Simulation summary

LDA gives InCa3N (Pm-3m) a K0 of 57 GPa.
PBEsol predicts that BeCd2MgTe4 (Pm) has a K0 of 42 GPa.
MACE-MPA-0 (machine-learned potential) gives Na2CdZn3AlGaS8 (P1) a K0 of 52 GPa.
AFQMC gives 3C-SiC (F-43m) a K0 of 225 GPa. Experiment gives SiC (F-43m) a bulk modulus of 237 GPa (3C zinc blende, powder XRD in diamond anvil cell).
EAM (force field) gives Pd5PtAg2 (P2/m) a K0 of 166 GPa.
PBEsol predicts that Sn2AuSb (R-3m) has a K0 of 71 GPa.
PBEsol predicts that CuBa2S3 (Immm) has a K0 of 52 GPa.
HSE06 predicts that Cr3Si-type PtTa3 has a K0 of 245 GPa.
Stillinger-Weber (force field) gives ordered Cd0.5Hg0.5Se0.25S0.5Te0.25 (Pm) a K0 of 55 GPa.
r2SCAN gives chalcopyrite magnesium silicon nitride a K0 of 191 GPa. As measured, MgSiN2 (Pna21) has a bulk modulus of 184 GPa (powder).
PET-OMAD-S+D3(BJ) (machine-learned potential) gives In2SSe2 (R-3m) a K0 of 48 GPa.
PBEsol gives Rh3V2 (Immm) a K0 of 260 GPa.
PET-OMAD-S (machine-learned potential) gives YZnCuSi2 (I-4m2) a K0 of 103 GPa.
HSE06 gives NbPtCu4 (F-43m) a K0 of 192 GPa.
PBEsol gives Ba2SeH2 (I4/mmm) a K0 of 38 GPa.
PET-MAD-S 1.6 (machine-learned potential) gives In2Cu2B (Immm) a K0 of 84 GPa.
HSE06 gives ScPdCoIn (F-43m) a K0 of 112 GPa.
PBEsol gives AlB4P4Sb (Imm2) a K0 of 130 GPa.
PBEsol gives Zn3Ag2Ni (P4/mmm) a K0 of 127 GPa.
HISS predicts that Al2STe2 (Imm2) has a K0 of 25 GPa.
PBEsol predicts that ordered LiTlS0.5TeSe0.5 (C2) has a K0 of 29 GPa.
PET-OMat-S (machine-learned potential) gives AgPt7 (Fm-3m) a K0 of 224 GPa.
PET-MAD-S 1.6 (machine-learned potential) predicts that GaAl2B2Sb5 (R3m) has a K0 of 63 GPa.
PBEsol gives Ga2Ru (I4/mmm) a K0 of 180 GPa.